{"formula": "Si₆V₂W(0 0 1) surface", "sg": "#21", "case": "12.7 Å slab", "xc": "MACE-MPA-0 (machine-learned potential)", "surface energy per unit area [J/m²]": 1.86}
{"formula": "As₄S₃Sc₈", "sg": "#12", "case": "Zr substitutional on Sc (Zr_Sc) (next to 2 As and 3 S), on 1 of 16 sublattice sites", "xc": "PET-MAD-S 1.6 (machine-learned potential)", "ΔE_sub [eV]": 0.65}
{"formula": "GaNi₂Y", "sg": "#166", "xc": "r²SCAN-L", "remark": "doubtful: it includes the strain energy of another functional's geometry", "enthalpy of formation [eV per atom]": -0.54}
{"formula": "AlMoN₂Ta₂", "sg": "#11", "case": "Ti substitutional on Ta (Ti_Ta) (site 1 of 2), on 1 of 8 sublattice sites", "xc": "r2SCAN meta-GGA", "ΔE_sub [eV]": -1.48}
{"formula": "orthorhombic CaNbO₃(0 0 1) surface", "case": "5.5 Å slab", "xc": "HSE06 hybrid DFT", "remark": "doubtful: it includes the strain energy of another functional's geometry", "surface energy per unit area [J/m²]": 1.14}
{"formula": "Ba₂S₃SiTe", "sg": "#9", "xc": "r2SCAN meta-GGA", "atomic volume [Å³/atom]": 30.5}
{"formula": "HfPd₆Zn₅", "sg": "#65", "xc": "vdW-DF3-opt1", "calculated band gap Eg [eV]": 0.00}
{"formula": "Nb₂PZr", "sg": "#63", "case": "neutral antisite Zr on the Nb sublattice (Zr_Nb), supercell size: 24 atoms, reference: pure elements", "xc": "MACE-MPA-0 (machine-learned potential)", "defect formation energy [eV]": -0.02}
{"formula": "Al₂Cu₂PtRhTi₂", "sg": "#115", "case": "neutral antisite Rh on the Al sublattice (Rh_Al), 32-atom simulation cell", "xc": "DFT (PBEsol)", "density of electronic states g(E) within roughly 0.4 eV on either side of the Fermi level [states/eV per atom]": 0.630}
{"formula": "Al₄CoIrRh₂(112̄0) surface", "sg": "#166", "case": "8.3 Å slab", "xc": "DFT (PBEsol)", "work function [eV]": 5.08}
{"formula": "Bi₂O₂S₃Sr₂", "sg": "#12", "xc": "BLYP", "effective mass of electrons [mₑ]": 0.41}
{"formula": "B₂HfNi₂(1 0 0) surface", "sg": "#139", "case": "8.5 Å slab", "xc": "HSE06 hybrid DFT", "remark": "doubtful: it includes the strain energy of another functional's geometry", "surface energy per unit area [J/m²]": 3.26}
{"formula": "ordered Sn₀.₁₈₇₅Ge₀.₁₈₇₅Si₀.₆₂₅", "sg": "#8", "case": "Ga substitutional on Ge (Ga_Ge) (site 1 of 3), on 1 of 6 sublattice sites", "xc": "r²SCAN+rVV10", "calculated E_LUMO − E_HOMO [eV]": 0.000}
{"formula": "Ba2SrAg", "sg": "R3m", "case": "neutral H interstitial, 28-atom cell", "xc": "vdW-DF-cx", "density of electronic states g(E) within roughly 0.4 eV on either side of the Fermi level [states/eV per atom]": 0.844}
{"formula": "Au₄I₈InK₂Tl", "sg": "#16", "xc": "HSE06 hybrid DFT", "mean In–neighbor distance (14 nearest neighbors) [Å]": 4.122}
{"formula": "ordered Ag₂Si₀.₂₅Ge₀.₇₅S₃", "sg": "#1", "xc": "r2SCAN meta-GGA", "mean Ge–neighbor distance (4 nearest neighbors) [Å]": 2.231}
{"formula": "Cu₂Sb₃", "sg": "#167", "xc": "DFT (PBEsol)", "remark": "without LO-TO splitting", "highest Γ-point phonon frequency [cm-1]": 194}
{"formula": "Al₂CaZn₂(1 0 0) surface", "sg": "#139", "case": "8.2 Å slab", "xc": "PET-OMat-S (machine-learned potential)", "surface energy per unit area [J/m²]": 0.91}
{"formula": "P₅ScY₄", "sg": "#87", "case": "neutral interstitial P (Pᵢ), supercell size: 30 atoms, reference: pure elements", "xc": "r2SCAN meta-GGA", "defect formation energy [eV]": 2.59}
{"formula": "Pd4Cu", "sg": "I4/mmm", "case": "(110) surface, 7.7 Å film", "xc": "HSE06 hybrid DFT", "work function [eV]": 5.07}
{"formula": "ordered CdSe₀.₂Te₀.₈", "sg": "#44", "xc": "HISS", "calculated minimum direct band gap [eV]": 1.689, "hole effective mass mh* harmonically averaged over directions [mₑ]": 0.274, "measured": "CdSe0.2Te0.8 (alloy, F-43m): band gap 1.43 eV (photoluminescence)"}
{"formula": "Ir₃Pt(1 1 0) surface", "sg": "#123", "case": "9.6 Å slab", "xc": "r2SCAN meta-GGA", "work function [eV]": 5.64}
{"formula": "AlAuNb(112̄0) surface", "sg": "#187", "case": "13.1 Å slab", "xc": "HSE12s", "density of electronic states g(E) within roughly 0.2 eV on either side of the Fermi level [states/eV per atom]": 0.384}
{"formula": "ordered BaZnSi₀.₅Sn₀.₅", "sg": "#187", "xc": "PET-OMAD-S (machine-learned potential)", "atomic volume [Å³/atom]": 28.3}